## LaZrCu2Ga2 [P-6m2]
r2SCAN results
mean atomic volume: 19 Å^3/atom

## orthorhombic Ni3Nb [Fmmm, #69]
LDA results
mean atomic volume: 12 Å^3/atom
experiment: Ni3Nb (Pmmn): volume = 12.32 Å³/atom (diffraction)

## tetragonal AlSc3N4 [I4/mmm, #139], (001) biaxial strain, ε = +1%
PBEsol results
mean atomic volume: 11 Å^3/atom

## tetragonal Ga2Ir2Y [I4/mmm, #139]
PBEsol results
mean atomic volume: 17 Å^3/atom

## delafossite CuInO2 [R-3m]
PET-OMat-S (machine-learned potential) results
mean atomic volume: 14 Å^3/atom
experiment: volume = 13.60 Å³/atom (diffraction)

## Ag2CdSiSe4 [I-42m]
PET-OMAD-S (machine-learned potential) results
mean atomic volume: 25 Å^3/atom

## tetragonal AlZrHf2 [P4/mmm, #123]
rev-vdW-DF2 results
mean atomic volume: 20 Å^3/atom

## rhombohedral CuNO3 [R-3c, #167]
HSE06 results
mean atomic volume: 11 Å^3/atom

## rhombohedral ZnPtSrBa [R3m, #160]
HSE06 results
mean atomic volume: 36 Å^3/atom

## monoclinic SnSb2O6 [C2/c, #15]
MACE-MPA-0 (machine-learned potential) results
mean atomic volume: 14 Å^3/atom

## rhombohedral SnRb2TeO6 [R3, #146]
PBEsol results
mean atomic volume: 17 Å^3/atom

## rhombohedral PbSrNa2Cl6 [R3, #146]
PET-OMat-S (machine-learned potential) results
mean atomic volume: 30 Å^3/atom